Calculated properties

formula & space group & case & method & average volume per atom [Å³/atom] & expt. \\
\hline
Ni$_4$Ag$_5$Sn$_3$ & P3m1 & - & SevenNet-0 (machine-learned potential) & 16.6 & - \\
ZrO$_2$ (zirconium oxide) & Pca2$_1$ & - & PBE & 11.7 & volume = 11.28 Å³/atom (diffraction) \\
PbSnSe$_2$ & R-3m & - & PBE & 28.8 & - \\
antiperovskite Fe$_3$GaC & - & no spin & PBE & 10.4 & - \\
periclase (magnesium monoxide) & - & - & PET-MAD-S 1.6 (machine-learned potential) & 9.3 & volume = 9.34 Å³/atom (296 K, diffraction) \\
TiVO$_4$ & Pmn2$_1$ & - & PBEsol & 16.1 & - \\
ordered GeS$_{0.25}$Te$_{0.75}$ & Pm & +1% uniaxial strain along [001] & rev-vdW-DF2 & 26.6 & - \\
ScBiAl$_2$O$_6$ & I-42m & at 5 GPa & LDA & 9.6 & - \\
wurtzite aluminium antimonide & - & +1% biaxial strain in the (11-20) plane & r2SCAN+D4 & 29.6 & unstrained AlSb (F-43m): volume = 28.86 Å³/atom (diffraction) \\
ordered Si$_{0.5}$Sn$_{0.5}$ & Amm2 & - & GFN1-xTB (tight binding) & 26.0 & - \\
Ga$_2$NAs & P3m1 & - & SCAN & 16.7 & - \\
1T-hafnium(IV) sulfide & P-3m1 & - & LDA & 20.7 & - \\
ordered Sn$_{0.5}$Ge$_{0.5}$ & P3m1 & - & GFN1-xTB (tight binding) & 28.6 & - \\
Y3InP4 & Pm-3m & - & PBEsol & 21.9 & - \\
ordered In$_{0.5}$Ga$_{1.5}$O$_3$ & Cm & - & PBE & 12.0 & - \\
CaSrTi$_2$O$_6$ & Pmm2 & - & PBE+U & 12.3 & - \\
TaNb3CN3 & Pmm2 & -0.5% uniaxial strain along [001] & PBEsol & 10.8 & - \\
BaAlGe & P-6m2 & - & r2SCAN & 28.5 & - \\
MgZrO$_3$ (magnesium zirconium trioxide) & P4mm & - & MACE-MPA-0 (machine-learned potential) & 14.9 & - \\
ordered Ge$_{0.625}$Si$_{0.375}$ & P3m1 & - & PW91 & 22.6 & - \\
YSc$_5$N$_6$ & Pmmm & +0.8% biaxial strain in the (001) plane & r2SCAN & 12.2 & - \\
ordered Ga$_{0.5}$Al$_{0.5}$P & P-4m2 & +0.75% uniaxial strain along [001] & PBEsol & 20.3 & - \\
ordered Ge$_{0.5}$Si$_{0.5}$C & P3m1 & P3m1 order with 12% unlike pairs & PBEsol & 11.2 & - \\
ordered Cd$_{0.625}$Hg$_{0.375}$Te & Pm & - & LDA & 33.3 & - \\
β-trisilicon tetranitride & - & - & PBE+D3(BJ) & 10.5 & volume = 10.39 Å³/atom (200 K, diffraction) \\
AgLiTcCl$_6$ & R3 & - & rVV10 & 22.1 & - \\
Ga$_4$PN$_3$ & P-43m & at 15 GPa & GFN1-xTB (tight binding) & 13.4 & - \\
CsCl-type VMn & - & - & PBEsol & 11.4 & volume = 12.19 Å³/atom (diffraction) \\
Zr$_2$WAlN$_4$ & Cm & - & PET-OMAD-S (machine-learned potential) & 10.9 & - \\
ordered Ti$_{0.5}$Hf$_{0.5}$ & Pmm2 & - & BLYP & 20.3 & - \\
Ag$_2$Li$_2$PF & P4mm & at 10 GPa & CHGNet 0.3.0 (machine-learned potential) & 12.7 & - \\
BiRuO$_3$ & R3c & +3% biaxial strain in the (0001) plane & PBE & 12.6 & - \\